Simulation summary

Calculations on tetragonal MnPd7P2 in I4/mmm, tetragonal with r2SCAN meta-GGA yield a resistivity–mean free path product along the worst axis of 16.0 ×10⁻¹⁶ Ω m² and a charge-current spin polarization Pj of 12 %.
Calculations on hexagonal CaAgTl in P-6m2, hexagonal with r2SCAN meta-GGA yield a heat of formation of -0.35 eV per atom.
With r²SCAN+rVV10 shifted to the HSE06 gap, we obtain for orthorhombic LaAg2SbSe4 in Imma, orthorhombic a theoretical blueshift of the absorption onset from the bandgap of 0.86 eV, a photon energy at which the direct absorption coefficient reaches 10 μm⁻¹ of 1.87 eV, a 589 nm absorption coefficient due to k-conserving transitions of 27 per μm and a maximum theoretical PV efficiency for a 0.5-micrometer-thick absorber (direct absorption only) of 9.4 %.
Calculations on triclinic C12H16Cl2CuN4O2 in P-1, triclinic with r²SCAN+rVV10 shifted to the HSE06 gap yield a photon energy at which the direct absorption coefficient reaches 1 μm⁻¹ of 3.36 eV, a theoretical blueshift of the absorption onset from the bandgap of 0.00 eV, a photon energy at which the direct absorption coefficient reaches 10 μm⁻¹ of 4.84 eV, a 589 nm absorption coefficient due to k-conserving transitions of 0.00 per μm and a maximum theoretical PV efficiency for a 0.5-micrometer-thick absorber (direct absorption only) of 0.9 %.
With r2SCAN meta-GGA, we obtain for rhombohedral Sr2IrAl2 in R-3m, rhombohedral a 400–700 nm absorption cross section per volume of a sphere in water in the small-particle limit of 34 μm²/μm³ and a 700–1350 nm absorption cross section per volume of a sphere in water in the small-particle limit of 9.1 μm²/μm³.
Calculations on rhombohedral MgNiAl4O8 in R3m, rhombohedral with r²SCAN+U yield a shear modulus of elasticity of 109 GPa, an elastic modulus (E) of 278 GPa, a Poisson's ratio of 0.28, a crystal density of 4.03 g cm⁻³, a modulus of hydrostatic compression of 208 GPa and an A^U of 0.68.
Calculations on monoclinic Cs3Sm2TbSe6 in C2/m, monoclinic with r²SCAN+rVV10 yield an electron effective mass mn* (density of states) of 1.2 m0, a conduction band effective density of states Nc at 300 K of 3.2e+19 cm⁻³, an energy separation between the two lowest conduction bands of 0.45 eV, a hole effective mass of 0.79 m0, a DOS effective mass m*_DOS (holes) of 1.5 m0 and a 300 K effective density of valence-band states NV of 4.5e+19 cm⁻³.
With r2SCAN meta-GGA, we obtain for MnNi4Zn7 in P-1 a heat of formation of -0.13 eV per atom.
Calculations on CsPO2Cl2 in Pnma with r2SCAN meta-GGA yield an occupation n_3p per Cl atom of 5.3 and an occupied Cl 3p band centre relative to the VBM of -1.86 eV.
With r2SCAN meta-GGA, we obtain for orthorhombic NbAuZnGa in Pmmm, orthorhombic a shortest Au–Zn bond length of 2.75 angstrom and a shortest Nb–Ga bond length of 2.75 angstrom.
With r²SCAN+U, we obtain for orthorhombic RbCoF3 in Cmcm, orthorhombic a d(log moment)/d(log volume) of 0.04 and a modulus of hydrostatic compression of 64.6 GPa. Experimentally, RbCoF3 (Pm-3m) has a bulk modulus of 80.1 GPa (adiabatic).
With r2SCAN meta-GGA, we obtain for TaAl in Cmcm a R at λ = 450 nm of 47 %, a R at λ = 550 nm of 53 %, a R at λ = 633 nm of 56 % and a R at λ = 650 nm of 56 %.
With r²SCAN+U+rVV10, we obtain for rhombohedral Rb2KVI6 in R-3, rhombohedral an effective hole mass parallel to the ab plane of 5.6 m0 and a hole eff. mass (c direction) of 1.3 m0.
Calculations on hexagonal LaNiAs in P63/mmc, hexagonal with r2SCAN meta-GGA yield an ωp of 2.44 eV, a Fermi velocity vF (rms) of 3.94 ×10⁵ m/s, an interconnect figure of merit ρλ of 33.6 ×10⁻¹⁶ Ω m², a minimum plasma frequency of 1.58 eV, a ħω_p (max) of 2.77 eV and a ρλ product along the best axis of 26.9 ×10⁻¹⁶ Ω m².
Calculations on monoclinic Ga5Al2 in C2/c, monoclinic with r2SCAN meta-GGA (remark: metallic, and in good metals electrons carry most of the heat) yield a B/G of 5.51, a compressional wave velocity of 3.84 km/s, a transverse sound velocity of 1.47 km/s, a Debye-averaged speed of sound of 1.66 km/s, a Debye temperature of 189 K and a minimum lattice thermal conductivity of 0.55 W m⁻¹ K⁻¹.
Calculations on orthorhombic Mg2Zn3 in Fdd2, orthorhombic with r2SCAN meta-GGA yield an avg. Bader vol. (Mg) of 7.2 Å^3 and an avg. Bader vol. (Zn) of 24.4 Å^3.